compound & symmetry & system & method & result & lab value \\
\hline
orthorhombic SnCoH3 & Cmcm & - & optB86b-vdW & computed band gap Eg 0.00 eV & - \\
rock-salt lead(II) selenide & Fm-3m & - & PBEsol & Poisson's ratio (Hill) 0.263; longitudinal wave velocity of the polycrystalline aggregate 3.352 km/s; vt (polycrystal) 1.899 km/s; Debye characteristic temperature from elastic data 206.1 K & Poisson's ratio 0.29 (300 K, ultrasonic pulse-echo), longitudinal speed of sound 3220 m/s (NaCl type), transverse speed of sound 1750 m/s (300 K, ultrasonic pulse-echo), Debye temperature 141 K (rock-salt) \\
monoclinic Al8P3As5 & Pm & -1.2% uniaxial strain along [001] & LDA & mean atomic volume 21.3 Å³ per atom & - \\
rhombohedral Ni3Fe & R-3m & at 12 GPa & r2SCAN & net magnetization 1.18 μB/atom & Ni3Fe (Pm-3m) at ambient pressure: saturation moment per atom 1.183 μB (magnetic induction) \\
monoclinic Mg3Zn3In4N8 & C2 & - & r2SCAN & ρ_calc 5.678 g/cc; mean distance to the closest neighbouring atom 2.047 angstrom; unit-cell parameter a 12.04 angstrom; unit-cell edge length b 6.992 angstrom; cell parameter along the c axis 5.853 angstrom; lattice angle β of the conventional cell 93.84 deg & - \\
AlB3N4 & P-6m2 & at 6 GPa & PBE+D3(BJ) & volume change -12.25 % & - \\
monoclinic Ti4GeSi7 & C2 & +2% uniaxial strain along [001] & LDA & computed band gap Eg 0.00 eV & - \\
monoclinic GeC3O8 & C2 & - & PBEsol & vt (polycrystal) 4.574 km/s; Debye characteristic temperature from elastic data 723.7 K & - \\
cubic sodium metaaluminate & Fd-3m & - & PBEsol & mean atomic volume 15.8 Å³ per atom & - \\
monoclinic Pt2IrAg & C2/m & - & PW91 & mean atomic volume 15.8 Å³ per atom & - \\
tetragonal SnSiO4 & I4_1md & +1% uniaxial strain along [001] & PBE & mean atomic volume 10.4 Å³ per atom & - \\
tetragonal Ba2BiTaO6 & I4/m & +2.4% uniaxial strain along [001] & LDA & mean atomic volume 15.2 Å³ per atom & - \\